HSE06+D3(BJ) predicts that Bi4CaSrO8 (space group Cm, No. 8) has a mean atomic volume of 17 A^3/atom.
SevenNet-0 (machine-learned potential) gives Li2GeSe2Te (space group Imm2, No. 44) (+3% biaxial strain in the (001) plane) a mean atomic volume of 27 A^3/atom.
r2SCAN+D3(BJ) gives InCuSO (space group C2/m, No. 12) a mean atomic volume of 17 A^3/atom.
MACE-MPA-0 (machine-learned potential) gives Cu2V (space group Cmcm, No. 63) a mean atomic volume of 13 A^3/atom.
DFT-LDA predicts that Cs2AsF5 (space group I4mm, No. 107) has a mean atomic volume of 20 A^3/atom.
PET-OMAD-S (machine-learned potential) gives Al3NiPtRh (space group P4mm, No. 99) a mean atomic volume of 13 A^3/atom.
DFT-LDA gives Sc2HgSe2Te2 (space group C2, No. 5) (-1.5% biaxial strain in the (001) plane) a mean atomic volume of 30 A^3/atom.
MACE-MPA-0 (machine-learned potential) predicts that AlBNP (space group Pmc21, No. 26) has a mean atomic volume of 12 A^3/atom.
r2SCAN+D3(BJ) gives GaS (space group R-3m) a mean atomic volume of 22 A^3/atom. When GaS (P63/mmc) is measured, the volume is 21.57 Å³/atom (diffraction).
DFT (PBEsol) predicts that In3MoNb2Hf6 (space group Cmmm, No. 65) has a mean atomic volume of 20 A^3/atom.
MS1 gives AlRuTa (space group P-62m, No. 189) a mean atomic volume of 15 A^3/atom.
DFT (PBEsol) predicts that Al8Sb5As3 (space group R3, No. 146) has a mean atomic volume of 24 A^3/atom.
LAK predicts that Sr3SSe2 (space group P-3m1) has a mean atomic volume of 30 A^3/atom.
hybrid DFT (HSE06) predicts that NiGa2Se4 (space group P-42m) has a mean atomic volume of 24 A^3/atom.
r2SCAN+D3(BJ) predicts that zincblende CuI (at 1 GPa) has a mean atomic volume of 26 A^3/atom. Measurements on CuI (F-43m) at ambient pressure find a volume of 29.08 Å³/atom (diffraction).
DFT (PBEsol) predicts that Ti2NAs (space group P63/mmc, No. 194) has a mean atomic volume of 13 A^3/atom.